Si2GeC (space group P-4m2), uniaxial [110] strain of -0.8%
functional: DFT-LDA
calculated energy band gap: 0.00 eV

ScNbO4 (space group P-4m2)
functional: GGA-PBE
calculated energy band gap: 1.82 eV
lab value: ScNbO4 (monoclinic wolframite-type, P2/c): band gap = 4.8 eV (powder, UV-vis diffuse reflectance)

NbGeO4 (space group Cmmm)
functional: GGA-PBE
calculated energy band gap: 0.00 eV

ordered Ga0.8Al0.2N (space group I-4m2)
functional: DFT-LDA
calculated energy band gap: 2.23 eV
lab value: Ga0.8Al0.2N (alloy, P63mc): optical gap = 3.88 eV (film, 298 K, n-type, on sapphire, transmission cut-off near 320 nm, optical transmission)

RuFeTe2Se2 (space group P2/m)
functional: DFT-LDA
remark: doubtful
calculated energy band gap: 0.00 eV

Ni5Sc (space group P6/mmm), +2.4% (10-10) biaxial strain
functional: GGA-PBE
calculated energy band gap: 0.00 eV

GaAl3B2As6 (space group Cm), -1.5% biaxial strain in the (001) plane, other dimensions held
functional: HSEsol
calculated energy band gap: 1.02 eV

MgGeN2 (space group P3m1), +3% uniaxial strain along [0001], other dimensions held
functional: GGA-PBEsol
remark: doubtful: the gap is so narrow that the bands may be crossed or inverted
calculated energy band gap: 0.11 eV
lab value: MgGeN2 (Pna21): band gap = 4.28 eV (film, optical transmittance)

ordered PtGe0.5Si0.5 (space group P2_1/c)
functional: DFT-LDA
calculated energy band gap: 0.00 eV

C40 CrSi2 (space group P6222)
functional: HSE
calculated energy band gap: 1.23 eV
lab value: band gap = 0.4 eV (hexagonal C40, quoted from earlier experiments)

cubic perovskite AlYO3 (space group Pm-3m), under 5 GPa
functional: GW (G0W0@PBE)
calculated energy band gap: 4.62 eV

SrLi4 (space group P6_3/mmc), uniaxial [0001] strain of +2.4%
functional: GGA-PBE
calculated energy band gap: 0.00 eV

NaBr (space group Fm-3m), at the lattice parameters of AgBr
functional: PW91
calculated energy band gap: 4.47 eV
lab value: unstrained NaBr (rock-salt, Fm-3m): band gap = 7.5 eV (approximate)

As6SSe4Te4, isolated sheet
functional: GGA-PBEsol
calculated energy band gap: 0.75 eV

h-BN, uniaxial [0001] strain of -0.75%
functional: non-SCC DFTB+LJ (tight binding)
calculated energy band gap: 3.37 eV
lab value: unstrained BN (hexagonal, P63/mmc): band gap = 5.95 eV (single crystal, direct, estimated from experiment)

NbLuSe4, isolated sheet, ΔL/L0 = +1.5% along the in-plane direction orthogonal to a shortest lattice vector, other dimensions clamped
functional: GGA-PBE
calculated energy band gap: 0.00 eV